DFT results

At the evGW0@r2SCAN level, monoclinic Ag2Al2TeSe3 [C2] shows a calculated min. direct gap of 2.362 eV.
At the PBE0 level, orthorhombic Mg2ZnCdPt2O8 [Imm2] shows a calculated min. direct gap of 3.492 eV.
According to HSE, Mg2GeO4 [I-42m] has a calculated min. direct gap of 5.583 eV, a directional harmonic mean hole mass ⟨1/mh*⟩⁻¹ of 4.549 mₑ, a Hill shear modulus of 32.89 GPa, a Hill Young's modulus EH of 87.90 GPa, a single-crystal elastic constant C11 of 124.3 GPa and a single-crystal elastic constant C12 of 76.78 GPa. Measurements on Mg2GeO4 (spinel, Fd-3m) find an optical gap of 5.1 eV (film, spectroscopic ellipsometry) and a shear modulus of 110 GPa (single crystal, 298 K).
According to DD-RSH-CAM, triclinic Cu2HgBrCl2I [P1] (-0.8% biaxial strain in the (001) plane) has a calculated min. direct gap of 2.876 eV.
According to HSE, trigonal InCdGaF6 [P312] (+2.4% biaxial strain in the (0001) plane) has a calculated min. direct gap of 3.810 eV.
At the HSE level, rhombohedral Ge7SSe5Te [R3m] shows a calculated min. direct gap of 0.503 eV.
According to HISS, orthorhombic Ga2SeTe2 [Imm2] (at 4 GPa) has a calculated min. direct gap of 2.064 eV. As measured, Ga2SeTe2 (defect zincblende, vacancies without long-range order, F-43m) at ambient pressure has a band gap of 1.27 eV (optical transmission and reflectance).
At the r2SCAN+D3(BJ) level, monoclinic indium sulfide [C2/m] (+1% biaxial strain in the (001) plane) shows a calculated min. direct gap of 1.393 eV. In the lab, unstrained In2S3 (β, I41/amd) shows a smallest direct gap of 2.03 eV (300 K, optical).
At the N12-SX level, trigonal Sn2TiS3Se3 [P3m1] (at 1 GPa) shows a calculated min. direct gap of 1.081 eV.
At the HSE level, GeSe2O6 [P21/c] (+0.5% biaxial strain in the (100) plane) shows a calculated min. direct gap of 5.829 eV. Measurements on unstrained GeSe2O6 (P21/c) find a band gap of 5.27 eV (powder, optical diffuse reflectance).
According to rVV10, monoclinic PtSSe [C2/m] has a calculated min. direct gap of 0.720 eV.
According to LDA, cubic Sn6SiO8 [F-43m] (+3.38% shear strain between [110] and [001]) has a calculated min. direct gap of 1.908 eV.
At the DD-PBE0 level, tetragonal SrMgO2 [P4/nmm] (on the lattice of BaMgO2) shows a calculated min. direct gap of 5.455 eV.
At the r2SCAN0 level, tetragonal Cs2TaOBrCl4 [I4mm] shows a calculated min. direct gap of 4.573 eV.
According to WC, monoclinic CsKAgSb [P21/m] (-1.2% biaxial strain in the (001) plane) has a calculated min. direct gap of 1.095 eV.
According to GW (G0W0@HSE06), tetragonal Li2NaTaS4 [P-42m] (+1.5% biaxial strain in the (001) plane) has a calculated min. direct gap of 6.090 eV.
According to HSE, trigonal AlGa3P4 [P3m1] has a calculated min. direct gap of 2.289 eV.
According to r²SCAN, tetragonal Ca4PbO5 [I4/m] (remark: doubtful: the cell's symmetry or starting geometry may have kept it from a lower structure) has a calculated min. direct gap of 3.015 eV.
At the HSE level, trigonal CsRbTeSe [P3m1] shows a calculated min. direct gap of 1.936 eV.
At the SCAN+rVV10 level, rhombohedral Cd4ZnSTe4 [R3m] shows a calculated min. direct gap of 0.573 eV.
According to HSE, monoclinic GeSSe [Cc] has a calculated min. direct gap of 3.268 eV.
According to HSE, rhombohedral GaAl3N4 [R3m] has a calculated min. direct gap of 4.455 eV. In experiments on Al0.75Ga0.25N (alloy, wurtzite, P63mc), the band gap is 5.25 eV (film, 300 K, deep-UV photoluminescence).
At the HSE level, orthorhombic Sn2Ge3SeTe4 [Imm2] shows a calculated min. direct gap of 0.466 eV.
According to WC, cubic rubidium hexafluorogermanate [Fm-3m] has a calculated min. direct gap of 6.389 eV.
At the LDA level, tetragonal strontium disulfide [I4/mcm] shows a calculated min. direct gap of 1.722 eV.
At the PBE0 level, hexagonal barium bromide [P-62m] (+3% uniaxial strain along [1-100], other dimensions held) shows a calculated min. direct gap of 5.631 eV.
At the HISS+SOC level, orthorhombic BaSr5Si2O10 [Fmm2] shows a calculated min. direct gap of 6.082 eV.
According to GGA-PBEsol, rhombohedral Pb3SnSTe3 [R3m] (+2% uniaxial strain along [0001], other dimensions held) has a calculated min. direct gap of 0.400 eV.
According to GGA-PBEsol, beta-cristobalite silica [I-42d] (-1% uniaxial strain along [110]) has a calculated min. direct gap of 5.800 eV. As measured, unstrained SiO2 (P42/mnm) has an optical gap of 8.75 eV (single crystal, 290 K, optical absorption threshold).
At the r²SCAN level, monoclinic CaZrGeO5 [C2/c] (+1.6% biaxial strain in the (001) plane) shows a calculated min. direct gap of 4.412 eV.
At the HSE level, tetragonal ZrTiPt2Si2 [P-4m2] (-3% biaxial strain in the (001) plane) shows a calculated min. direct gap of 1.625 eV.
According to HLE17, 3R-tungsten disulfide (-1.6% uniaxial strain along [1-100]) has a calculated min. direct gap of 1.902 eV. In experiments on unstrained WS2 (3R, R3m), the smallest direct gap is 2.06 eV (77 K, A exciton transition energy, exciton binding not added).